{"formula": "Al₂C₃NO₂Ti₈", "sg": "#8", "xc": "PBEsol", "cell volume per atom [A^3/atom]": 11.5}
{"formula": "potassium thallium oxide (KTlO)", "sg": "#12", "xc": "MACE-MPA-0 (machine-learned potential)", "cell volume per atom [A^3/atom]": 24.4, "expt.": "volume 23.41 Å³/atom (diffraction)"}
{"formula": "ordered AgGaS₀.₅Te₁.₅", "sg": "#5", "xc": "PBEsol", "cell volume per atom [A^3/atom]": 27.3}
{"formula": "titanium aluminum bromide (TiAlBr₆)", "sg": "#148", "xc": "MACE-MPA-0 (machine-learned potential)", "cell volume per atom [A^3/atom]": 27.2}
{"formula": "SrMgZn intermetallic", "sg": "#129", "xc": "r2SCAN", "cell volume per atom [A^3/atom]": 28.1}
{"formula": "PtPd₃Bi₈ intermetallic", "sg": "#148", "xc": "PET-OMAD-S (machine-learned potential)", "cell volume per atom [A^3/atom]": 25.2}
{"formula": "ReSeTe", "sg": "P-1", "xc": "r2SCAN+D3(BJ)", "cell volume per atom [A^3/atom]": 23.5}
{"formula": "TiCo intermetallic", "sg": "#71", "xc": "MACE-MPA-0 (machine-learned potential)", "cell volume per atom [A^3/atom]": 13.4}
{"formula": "calcium tin antimonide (CaSn₂Sb₂)", "sg": "#11", "xc": "PBEsol", "cell volume per atom [A^3/atom]": 26.9}
{"formula": "MoPd₇Rh intermetallic", "sg": "#42", "xc": "r2SCAN", "cell volume per atom [A^3/atom]": 14.8}
{"formula": "scandium zirconium oxide (Sc₆Zr₂O)", "sg": "#12", "xc": "PBEsol", "cell volume per atom [A^3/atom]": 20.4}
{"formula": "tin telluride (Sn₂Te₅)", "sg": "#12", "xc": "HSE06", "cell volume per atom [A^3/atom]": 36.6}